Calculated properties

r2SCAN predicts that the (11-20) surface of 2H-AgCoO2 (P63/mmc) (7.2 Å film) has a computed band gap Eg of 0.17 eV.
PBEsol predicts that the (112̄0) facet of ScAgS₂ (R3m, no. 160) (3.7 Å thick) has a computed band gap Eg of 1.93 eV.
Measurements on SnO (P4/nmm) find an optical gap of 4.2 eV (nanostructure, 1 layer, electron energy-loss onset). r²SCAN+D3(BJ) predicts that a sheet of alpha-SnO (P4/nmm) (1 layer) has a computed band gap Eg of 3.38 eV.
Experiment gives GaAlO3 (alloy, R-3c) a band gap of 6.45 eV (film, XPS energy-loss onset). HSE06@PBE predicts that the (112̄0) facet of GaAlO₃ (R3m, no. 160) (10.8 Å thick) has a computed band gap Eg of 3.99 eV.
PBEsol predicts that the (112̄0) facet of AgIn (P3m1, no. 156) (9.4 Å thick) has a computed band gap Eg of 0.00 eV.
HSE06@PBE predicts that the (1 1 0) facet of NaC (I4₁/acd, no. 142) (12.0 Å thick) has a computed band gap Eg of 4.43 eV.
SCAN predicts that Cd₃S₂Se (Cm, no. 8) has a computed band gap Eg of 1.24 eV.
HSE06@PBE predicts that Zr2SiGeO8 (I-4) has a computed band gap Eg of 6.20 eV.
PBE predicts that HfNb₂Zr₃C₃N₃ (P31m, no. 157) has a computed band gap Eg of 0.00 eV.
PBEsol gives the (0 1 0) facet of Hf₂TiC₃ (Cmmm, no. 65) (20.3 Å thick) a computed band gap Eg of 0.00 eV.
HSE06@PBE predicts that the (0 1 0) facet of AlGa₅As₆ (Cm, no. 8) (6.1 Å thick) has a computed band gap Eg of 0.94 eV.
PBEsol+D3(BJ) predicts that the (1 0 0) facet of In₅P₃Sb₂ (Imm2, no. 44) (6.5 Å thick) has a computed band gap Eg of 0.55 eV.